Calculated properties

Calculations on sanmartinite (O4WZn) with PBE yield an a-axis lattice constant of 4.738 Å, a unit-cell parameter b of 5.819 Å, a lattice constant c of 4.979 Å, a mass density of 7.579 g/cc, a ⟨dNN⟩ of 1.893 Å and an interaxial angle β in the conventional cell of 90.88 deg. When it is measured, a = 4.689 Å (single crystal, 293 K, single-crystal X-ray diffraction, on the paper's own axes) and the density is 7.872 g/cm³ (wolframite, 298 K, X-ray diffraction).
Calculations on a (0001) film of VSi2 (about 8 Å thick) with revPBE yield a magnetic moment of 0.23 μB per atom.
Calculations on Sn4S5Se3 (Cm) with PBE+D3 yield a calculated energy gap of 0.52 eV. Experiment gives SnS1.25Se0.75 (alloy, P-3m1) an optical gap of 1.71 eV (300 K, piezoreflectance).
Calculations on a neutral missing iron atom (v_{Fe}) in FePd (P6_3/mmc) (36 atoms per supercell) with PBEsol yield a density of states N(E) averaged over approximately EF ± 0.4 eV of 0.980 states/eV per atom, a spin polarization P close to the Fermi level of -61.91 %, a net spin magnetization integrated over the cell of 54.41 μ_B and a highest spin magnetic moment among all atomic sites of 2.909 μ_B.